Calculated properties

With M11, we obtain for InAl₃Sb₄ (Amm2) a calculated band gap Eg of 5.14 eV.

Calculations on antifluorite lithium telluride with HSE06 yield a calculated band gap Eg of 3.18 eV.

Calculations on M'-LuTaO4 (P2/c) with PBEsol yield a calculated band gap Eg of 4.05 eV.

With LDA, we obtain for CaMg₅N₄ (C2) a calculated band gap Eg of 1.14 eV.

Experiment gives Sb2SeTe2 (R-3m) at ambient pressure a band gap of 0.34 eV (296 K, optical transmission). Calculations on tetradymite-type Sb₂SeTe₂ (at a pressure of 2 GPa) with r2SCAN+D3(BJ) yield a calculated band gap Eg of 0.00 eV.

With HSE06, we obtain for BaLaCuSe₃ (Cmcm) (at the lattice parameters of BaYCuSe₃) a calculated band gap Eg of 1.88 eV.

With HSE06, we obtain for CoNbVO₆ (P1) a calculated band gap Eg of 3.32 eV.

Calculations on Ba₂CaPbSe₄ (P2/m) (at the lattice parameters of Ba₂CaPbTe₄) with LDA yield a calculated band gap Eg of 1.98 eV.